First-principles data

| crystal | space group | case | experiment | method | volume [Å³ per atom] |
|---|---|---|---|---|---|
| W7Ag | C2/m | - | - | PBEsol | 16 |
| AgCu2PSe4 | I-42m | - | - | HSE06 | 22 |
| Fr2NbOF5 | I4mm | -1.5% uniaxial strain along [100] | - | PBEsol | 22 |
| TaNb2Mo3 | Amm2 | - | - | HSE06 | 17 |
| HfZrGe2O8 | Cm | at 5 GPa | - | r²SCAN | 12 |
| AgIrZn2 | I-4m2 | - | - | r²SCAN | 15 |
| TaNi3 | Pm-3m | - | TaNi3 (Pmmn): volume 12.22 Å³/atom (diffraction) | r²SCAN | 12 |
| BeCd2Te3 | P3m1 | +2.4% biaxial strain in the (0001) plane | - | r²SCAN | 32 |
| MgCu4Zn | F-43m | - | - | rVV10 | 14 |
| BaCuAlSi2 | I-4m2 | +1.6% uniaxial strain along [001] | - | HSE06 | 20 |
| K2SrSnS4 | I-42m | - | - | PBEsol+D3 | 25 |
| Na2Pd3O4 | Immm | -2% uniaxial strain along [001] | - | PBEsol | 12 |